{"compound": "LaLuO3 (lanthanum lutetium oxide)", "space_group": "P3m1", "system": "-1% uniaxial strain along [0001]", "method": "PBE0@PBE", "calculated minimum direct band gap [eV]": 7.100, "lab value": "LaLuO3 (Pnma): optical gap 5.6 eV (at an unstated temperature, on a single crystal)"}
{"compound": "Ga3AlIn2N6", "space_group": "P31m", "method": "HSE06@PBE", "calculated minimum direct band gap [eV]": 2.395}